Crystal	Space group	Case	experiment	Method	Calculated electronic band gap [eV]
LaNbO4	I41/amd	-	LaNbO4 (monoclinic fergusonite, C2/c): band gap 4.35 eV (powder, UV-vis diffuse reflectance)	WC	4.26
HfAuAl	F-43m	-	-	WC	0.66
ordered Mg0.2Cd0.8S0.6Te0.4	I-4m2	-	-	vdW-DF3-opt1	0.78
Na2SrGeCl6	R3	constrained to the Ag2SrGeCl6 lattice	-	BLYP	4.20
ordered PbS0.8Se0.2	C2/m	-	-	HSE06	0.71
ordered Mg0.5Zn0.25Cd0.25Te	Pm	-	-	RS-DDH	2.56
CaYTiPt2	I-4m2	-	-	HSE06	0.00
GeO2	Pna21	uniaxial [100] strain of +1%, laterally clamped	unstrained GeO2 (amorphous): optical gap 5.63 eV	r2SCAN+rVV10	4.33
rhombohedral BN	-	under 4 GPa pressure	BN (3-layer polytype, R3m) at ambient pressure: optical gap 5.95 eV (8 K, micro-photoluminescence)	HSE06	5.19
BaCu2InS4	I-42m	-	-	HSE12+SOC	0.00
Pd2Cu2InSn	I4mm	(110) biaxial strain, ε = -0.8%	-	HSE06	0.00
Ba3CdN2O	P4/mmm	-	-	LDA	0.33